{"compound": "Ti", "space_group": "Im-3m, No. 229", "method": "revPBE", "magnetic moment [μB per atom]": 0.0}
{"compound": "Sr2HfRuO6", "space_group": "C2/m", "method": "DFT-PBE", "magnetic moment [μB per atom]": 0.2}
{"compound": "high-temperature hexagonal CsCuCl₃", "system": "under 2 GPa pressure", "method": "PW91", "magnetic moment [μB per atom]": 0.2}
{"compound": "LuCo₃P₂", "space_group": "P6/mmm, No. 191", "system": "with the lattice vectors of HfCo₃P₂", "method": "DFT-PBE", "magnetic moment [μB per atom]": 0.0}
{"compound": "Ni₂Cu", "space_group": "I4/mmm, No. 139", "method": "DFT (LDA)", "magnetic moment [μB per atom]": 0.3}
{"compound": "Fe₃Si", "space_group": "Pm-3m, No. 221", "measured": "Fe3Si (DO3, Fm-3m): saturation moment per atom = 1.2 μB (extrapolated to 0 K)", "method": "WC", "magnetic moment [μB per atom]": 1.5}
{"compound": "VFe", "space_group": "Cmmm", "measured": "VFe (Pm-3m): saturation moment per atom = 0.41 μB (saturation magnetisation)", "method": "DFT-PBEsol", "magnetic moment [μB per atom]": 0.0}
{"compound": "CsCl-type CoSi", "space_group": "Pm-3m, No. 221", "method": "DFT-PBEsol", "remark": "doubtful", "magnetic moment [μB per atom]": 0.2}
{"compound": "TiVO4", "space_group": "Pc", "method": "WC", "magnetic moment [μB per atom]": 0.2}
{"compound": "Bi₂RuFeO₆", "space_group": "R3, No. 146", "system": "+1% (0001) biaxial strain", "method": "PBE+U", "magnetic moment [μB per atom]": 0.6}
{"compound": "Eu2STe", "space_group": "P4/mmm", "system": "-1% uniaxial strain along [001]", "method": "DFT-PBE", "magnetic moment [μB per atom]": 3.5}
{"compound": "CoNi₅O₆", "space_group": "P-3m1, No. 164", "system": "-1.2% (0001) biaxial strain", "method": "DFT-PBEsol", "magnetic moment [μB per atom]": 0.1}
{"compound": "Sr2FeTaO6", "space_group": "P4/mmm", "system": "+0.5% uniaxial strain along [100]", "method": "DFT (r2SCAN)", "magnetic moment [μB per atom]": 0.5}
{"compound": "ferberite (FeWO₄)", "space_group": "P2/c, No. 13", "system": "magnetic ordering: ferromagnetic", "method": "LAK", "magnetic moment [μB per atom]": 0.7}
{"compound": "Mn₅Co₄Ni", "space_group": "P4/mmm, No. 123", "method": "DFT-PBE", "magnetic moment [μB per atom]": 2.0}
{"compound": "Li₂Co₁₂P₇", "space_group": "P-6, No. 174", "method": "DFT-PBE", "magnetic moment [μB per atom]": 0.0}